DFT results

Calculations on Rb2SnO3 [Cmcm] with r2SCAN+rVV10 yield a density of 4.98 g/cm³, an energy above competing phases of -42 meV/atom and a cohesive energy of 4.10 eV/atom.
Calculations on Li2Fe3NbO8 [Cc] with a test of r2SCAN+U's magnetic order (no splitting calculated) yield a mean altermagnetic splitting in HSE06 of 0.000 eV.
With r²SCAN, we obtain for Gd3Pd6Si4 [Cmmm] an energy of formation of -0.92 eV per atom.
With r2SCAN+D4, we obtain for LiY3Br4 [P21/m] a density of 4.61 g/cm³ and an energy above competing phases of 44 meV/atom.
With r²SCAN, we obtain for SrP2O4F4 [C2/c] a volume of 12.1 Å³ per atom.
Calculations on Cs2AuI7 [I4/mmm] with r2SCAN+rVV10 yield an energy of formation of -0.77 eV per atom.
With r2SCAN0, we obtain for Cs2ThCl6 [P-3m1] an energy of formation of -2.55 eV per atom. As measured, it has a formation enthalpy of -508.7 kcal/mol (298 K, solution calorimetry).
Calculations on Rb2Pb2O3 [R32] with r2SCAN+rVV10 yield a density of 6.31 g/cm³, an energy above competing phases of 29 meV/atom and a cohesive energy of 3.74 eV/atom.
Calculations on NaMnCl4 [Fdd2] with r²SCAN yield a volume of 24.1 Å³ per atom.
With r2SCAN+rVV10, we obtain for CsAu [Pm-3m] a density of 7.45 g/cm³ and a cohesive energy of 2.61 eV/atom. When CsAu (Pm-3m) is measured, the density is 7.065 g/cm³ (CsCl type).
With r²SCAN, we obtain for Mn5O4 [C222] a volume of 12.8 Å³ per atom.
Calculations on Cs6SnI2 [Fm-3m] with PBE yield a volume of 73.7 Å³ per atom.
Calculations on CsBaBi [P6_3/mmc] with HSE06 yield a calculated band gap of 0.86 eV.
Calculations on pyrochlore AlF3 with HSE06 yield a calculated least direct gap of 10.77 eV. Measurements on AlF3 (R-3c) find a band gap of 11.0 eV (approximate value).
Calculations on cubic K2GeF6 (start: r²SCAN) with G₀W₀@r2SCAN yield a least direct gap by G0W0 from r2SCAN of 11.72 eV and an excess of the least direct gap over the band gap by G0W0 from r2SCAN of 0.00 eV.
Calculations on Ca2ScAlO5 [Ima2] with PBE yield a net moment of 0.00 μB per atom.
Calculations on CsTlI2 [Fm-3m] with HSEsol yield an energy of formation of -1.15 eV per atom.
With r²SCAN, we obtain for Mn3Fe5 [P4/mmm] an energy of formation of 0.03 eV per atom.
Calculations on Mo2SiS [P-6m2] with PBE yield a bulk modulus of 202 GPa.
With PBE, we obtain for A15 V3Si a shear modulus of 50.3 GPa and a Young's modulus of 139 GPa. In experiments on it, the Young's modulus is 213 GPa (ultrasonic).
With r²SCAN, we obtain for TaN [P63/mmc] (no spin) an energy of formation of -1.25 eV per atom. Experimentally, TaN (phase not stated) has a formation enthalpy of -252.3 kJ/mol (298 K).
With r2SCAN+U, we obtain for Mn2TeO6 [P2] a largest atomic moment of 4.28 μB, a magnetisation of 0.87 T and a lead of parallel spins over the best other order of 2 meV per magnetic atom.
With HSE06, we obtain for CrO2Cl2 [P2_1] a calculated band gap of 3.46 eV.
Calculations on HfP2S6 [Fdd2] with r²SCAN yield a net moment of 0.00 μB per atom.